| Compound | Space group | Case | measured | Functional | Remark | Result |
|---|---|---|---|---|---|---|
| tetragonal WNi | P4/mmm, No. 123 | +1.2% shear strain between [100] and [001] | - | AM05 | - | calculated band gap 0.0 eV |
| tetragonal Al2S2Te | I4_1md, No. 109 | - | - | r2SCAN | - | formation energy -1.0 eV per atom |
| monoclinic GaIn3Y2N6 | Cm, No. 8 | - | - | mBJ | - | electron effective mass 0.32 electron masses |
| monoclinic Zr2PbBaO6 | Cm, No. 8 | -1.5% biaxial strain in the (100) plane | - | mBJ | - | calculated smallest direct gap 4.611 eV |
| orthorhombic Ti2HfPb3O9 | Pmm2, No. 25 | - | - | SCAN | doubtful | electron effective mass 1.22 electron masses |
| triclinic ReMnS4 | P-1, No. 2 | -0.75% uniaxial strain along [001] | - | PBE | - | calculated band gap 0.7 eV |
| Ge2CO2 | I-4m2 | +1% biaxial strain in the (001) plane, other dimensions held | - | PBE0@PBE | - | calculated smallest direct gap 3.410 eV |
| orthorhombic NbTiZr2C2Si2 | Pmm2, No. 25 | +0.8% biaxial strain in the (010) plane | - | r2SCAN | - | density of states within about 0.2 eV of the Fermi level 0.481 states/eV per atom; energy relative to the unstrained cell 1.805 meV/atom; mean in-plane stress, positive in tension 2.336 GPa |
| orthorhombic TiZrHf2Si4 | Pmm2, No. 25 | - | - | RPBE | - | density of states within about 0.2 eV of the Fermi level 0.421 states/eV per atom |
| trigonal Y3Si2I | P-3m1, No. 164 | - | - | PBEsol | - | lattice constant a 4.136 Å; lattice constant c 10.61 Å; density 4.752 g/cm³; mean distance to the nearest neighbour 2.878 Å |
| monoclinic SnMg2SiO6 | Cc, No. 9 | on the lattice of Mg2GeSiO6 | - | AM05 | doubtful | hole mass (harmonic mean over directions) 2.529 m_e |
| trigonal Ge2VSbTe5 | P3m1, No. 156 | -2.25% biaxial strain in the (0001) plane | - | LDA | - | density of states within about 0.2 eV of the Fermi level 0.515 states/eV per atom; spin polarisation near the Fermi level 90.38 %; largest spin moment on one atom 1.984 μB |
| cubic AlZnAu | F-43m, No. 216 | - | - | rSCAN | - | density of states within about 0.2 eV of the Fermi level 0.327 states/eV per atom; mean Fermi velocity 12.50 10⁵ m/s |
| cubic Al4ZnCdO8 | F-43m, No. 216 | - | - | optB88-vdW | - | calculated smallest direct gap 3.195 eV |
| Na2Zn2O3 | P21/c | -2.4% biaxial strain in the (100) plane | - | CHGNet 0.3.0 (machine-learned potential) | - | energy relative to the unstrained cell 4.478 meV/atom; mean in-plane stress, positive in tension -2.296 GPa |
| tetragonal WSi2 | I4/mmm | -2% uniaxial strain along [001] | WSi2 (hexagonal, P6222): band gap = 0.4 eV (film, from temperature dependence of resistivity, resistivity versus temperature) | PBE | - | calculated band gap 0.0 eV |
| AuZn | R-3m | - | - | PBE+D3 | - | density of states within about 0.2 eV of the Fermi level 0.301 states/eV per atom; mean Fermi velocity 11.01 10⁵ m/s |
| Sb2OS2 | - | isolated sheet, +4.8% uniaxial strain in its plane, at right angles to a shortest lattice vector, other dimensions held | - | r2SCAN | - | energy relative to the unstrained cell 6.306 meV/atom; uniaxial stress, positive in tension 0.980 N/m |
| tetragonal BiMnNa | P4/nmm, No. 129 | +1.5% biaxial strain in the (110) plane | - | PBE | - | volume 26 Å³ per atom |
| GeSiS4 | I-4 | -1% biaxial strain in the (001) plane | - | GLLB-SC | - | calculated smallest direct gap 4.209 eV |
| tetragonal Ag2KPS4 | I-42m, No. 121 | +1% biaxial strain in the (100) plane | unstrained Ag2KPS4 (I-42m): volume = 22.56 Å³/atom (diffraction) | PET-MAD-S 1.6 (machine-learned potential) | - | volume 23 Å³ per atom |
| rhombohedral BaTiO3 | R3m | +2% uniaxial strain along [0001], other dimensions held | - | PET-OMat-S (machine-learned potential) | - | energy relative to the unstrained cell 3.008 meV/atom; uniaxial stress, positive in tension 3.447 GPa |
| trigonal WTaN2 | P3m1, No. 156 | -1% uniaxial strain along [0001] | - | r2SCAN | - | density of states within about 0.2 eV of the Fermi level 0.695 states/eV per atom; mean Fermi velocity 2.909 10⁵ m/s; energy relative to the unstrained cell 1.111 meV/atom; uniaxial stress, positive in tension -3.079 GPa |
| rhombohedral AlFeLa2O6 | R-3, No. 148 | +1% biaxial strain in the (0001) plane, other dimensions held | - | PBEsol | - | magnetic moment 0.1 μB per atom |